Calculated properties

GGA-PBEsol gives In substituting for Al in zinc-blende AlP (space group F-43m) (1 in 16) an a of 5.492 Å, an average bond length at the dopant site (4 nearest neighbors) of 2.516 Å and a relative change in mean atomic volume of 1.308 %.
rev-vdW-DF2 gives TaWSe2Te2 (space group P-6m2) an a of 3.487 Å and a c lattice constant of 13.47 Å.
GGA-PBEsol gives ordered Sn0.5Ge0.5 (space group R-3m) an a of 4.308 Å and a c lattice constant of 21.49 Å.
GGA-PBE gives Hg2PBr (space group R3m) an a of 4.396 Å and a c lattice constant of 22.80 Å.
GGA-PBEsol predicts that monoclinic Cr5Te8 has an a of 11.89 Å, a b of 7.768 Å, a c lattice constant of 8.914 Å, a ρ of 6.862 g/cm3, a ⟨dNN⟩ of 2.676 Å and a β angle of the conventional unit cell of 131.2 deg.
GGA-PBEsol predicts that intermetallic MgPtZn (space group Imma) has an a of 4.946 Å, a b of 5.481 Å, a c lattice constant of 7.047 Å, a ρ of 9.902 g/cm3, a ⟨dNN⟩ of 2.648 Å and an average distance d_avg from Mg to the 16 nearest atoms of 3.048 Å.
GGA-PBE gives orthorhombic platinum silicide an a of 5.661 Å, a b of 3.635 Å, a c lattice constant of 5.995 Å, a ρ of 12.02 g/cm3, a ⟨dNN⟩ of 2.443 Å and a closest atom–atom distance of 2.443 Å. Experimentally, it has a = 5.577, b = 3.587, c = 5.916 Å (diffraction, on the paper's own axes) and a density of 12.4 g/cm³ (orthorhombic, 298 K).
GGA-PBEsol gives a nitrogen dopant on an oxygen site (4-fold site) in CsGaRe2O6 (cesium gallium rhenium oxide) (space group P4/mmm) (x_N = 16.7%) an a of 5.931 Å, a c lattice constant of 3.796 Å, an average bond length at the dopant site (2 nearest neighbors) of 1.898 Å and a relative change in mean atomic volume of 0.181 %.
GGA-PBE predicts that Cd2Hg2S3Se (space group Pmm2) has an a of 4.271 Å, a b of 8.544 Å, a c lattice constant of 6.016 Å, a ρ of 6.060 g/cm3, a ⟨dNN⟩ of 2.592 Å and an average distance d_avg from Cd to the 4 nearest atoms of 2.601 Å.
DFT-LDA gives Fe substituting for Cu (next to 2 Ag, 6 Cu and 4 Sn) in AgCu2Sn (space group P21/m) (12.5% Fe) an a of 4.808 Å, a b of 4.360 Å, a c lattice constant of 5.620 Å, an average bond length at the dopant site (12 nearest neighbors) of 2.701 Å and a relative change in mean atomic volume of -0.492 %.
GGA-PBEsol gives ferroelectric orthorhombic zirconia an a of 5.257 Å, a b of 5.050 Å, a c lattice constant of 5.070 Å, a ρ of 6.081 g/cm3, a ⟨dNN⟩ of 2.066 Å and a closest atom–atom distance of 2.035 Å. As measured, it has a = 5.26, b = 5.068, c = 5.077 Å (diffraction, on the paper's own axes). As measured, ZrO2 (phase not stated) has a density of 6.1 g/cm³ (ceramic, approximate value).
GGA-PBE gives Ta3Ge2Si4 (space group C222) an a of 4.865 Å, a b of 8.462 Å, a c lattice constant of 6.664 Å, a ρ of 9.691 g/cm3, a ⟨dNN⟩ of 2.586 Å and an average distance d_avg from Ta to the 10 nearest atoms of 2.747 Å.
GGA-PBE gives a tin dopant on an arsenic site in ZB gallium arsenide (1/16 substitution) an a of 5.798 Å, an average bond length at the dopant site (4 nearest neighbors) of 2.600 Å and a relative change in mean atomic volume of 1.569 %.
r²SCAN gives a zirconium dopant on a tantalum site in TiTaC2 (titanium tantalum carbide) (space group P4/mmm) (1/8 substitution) an a of 3.130 Å, a c lattice constant of 4.415 Å, an average bond length at the dopant site (6 nearest neighbors) of 2.253 Å and a relative change in mean atomic volume of 1.160 %.
PBE+D3(BJ) predicts that WMoSe3Te (space group P3m1) has an a of 3.328 Å and a c lattice constant of 25.94 Å.
GGA-PBE gives a palladium dopant on a copper site (site 1 of 2) in kesterite CZTSe (space group I-4) (1/8 substitution) an a of 5.760 Å, a c lattice constant of 11.66 Å, an average bond length at the dopant site (4 nearest neighbors) of 2.504 Å and a relative change in mean atomic volume of 0.722 %.
DFT-LDA predicts that a zinc dopant on an aluminum site in intermetallic TiNbRu4Al2 (space group R-3m) (x_Zn = 25%) has an a of 4.270 Å, a c lattice constant of 20.89 Å, an average bond length at the dopant site (8 nearest neighbors) of 2.622 Å and a relative change in mean atomic volume of -0.162 %.
rev-vdW-DF2 predicts that GeSb2SeTe3 (space group R3m) has an a of 4.220 Å and a c lattice constant of 40.72 Å.
GGA-PBE gives a carbon dopant on a nitrogen site (site 2 of 6) in GaAl5N6 (gallium aluminum nitride) (space group Cm) (1/18 substitution) an a of 11.54 Å, a b of 3.163 Å, a c lattice constant of 7.412 Å, an average bond length at the dopant site (4 nearest neighbors) of 1.974 Å and a relative change in mean atomic volume of 0.987 %.
GGA-PBEsol gives Pd substituting for Cu in Ni6CuAl (space group P4/mmm) (1 in 4) an a of 3.514 Å, a c lattice constant of 7.037 Å, an average bond length at the dopant site (12 nearest neighbors) of 2.511 Å and a relative change in mean atomic volume of 1.043 %.
GGA-PBE predicts that Ag2Ta2S3Te3 (space group Amm2) has an a of 8.397 Å, a b of 3.556 Å and a c lattice constant of 15.09 Å.
GGA-PBEsol gives In2NP (space group P3m1) an a of 3.818 Å, a c lattice constant of 6.378 Å, a ρ of 5.663 g/cm3, a ⟨dNN⟩ of 2.266 Å and a closest atom–atom distance of 2.164 Å.
GGA-PBEsol predicts that PtNiSi2 (platinum nickel silicide) (space group P4mm) has an a of 3.266 Å, a c lattice constant of 4.848 Å, a ρ of 9.954 g/cm3, a ⟨dNN⟩ of 2.351 Å and a closest atom–atom distance of 2.304 Å.
GGA-PBEsol predicts that a cadmium dopant on an antimony site (site 2 of 2) in β-antimony telluride (space group C2/m) (1/12 substitution) (remark: doubtful: the k-mesh, or the interpolation on it, may be too coarse) has an a of 7.571 Å, a b of 22.18 Å and a c lattice constant of 4.378 Å.
r2SCAN+D3(BJ) predicts that Hf4ZrSe10 (space group P-3m1) has an a of 3.752 Å and a c lattice constant of 30.96 Å.
GGA-PBE predicts that Ge substituting for P in BaAl2P2 (space group P63/mmc) (6.25% Ge) has an a of 3.998 Å, a c lattice constant of 17.86 Å, an average bond length at the dopant site (3 nearest neighbors) of 2.503 Å and a relative change in mean atomic volume of 0.787 %.
GGA-PBE predicts that a free-standing 2D crystal of Fe2AsI has an a of 3.631 Å and a thickness t measured between outermost atomic centres of 3.652 Å.
r²SCAN predicts that ordered Ge0.5Si4.5C (space group Cm) has an a of 18.70 Å, a b of 3.589 Å and a c lattice constant of 6.288 Å.
r2SCAN+D3(BJ) gives As substituting for Se (site 4 of 4) in Hf2ZrS2Se4 (space group Cm) (1 in 12) an a of 13.71 Å, a b of 3.713 Å, a c lattice constant of 8.797 Å, an average bond length at the dopant site (3 nearest neighbors) of 2.653 Å and a relative change in mean atomic volume of -1.241 %.
PBE+D3(BJ) predicts that NbMoSe4 (niobium molybdenum selenide) (space group Cm) has an a of 12.49 Å, a b of 3.358 Å and a c lattice constant of 5.822 Å.
GGA-PBE predicts that CaMgGe (calcium magnesium germanide) (space group F-43m) has an a of 6.793 Å, a ρ of 2.903 g/cm3, a ⟨dNN⟩ of 2.941 Å and a closest atom–atom distance of 2.941 Å.
GGA-PBEsol predicts that Ga4C3 (gallium carbide) (space group R-3m) has an a of 3.409 Å and a c lattice constant of 26.35 Å.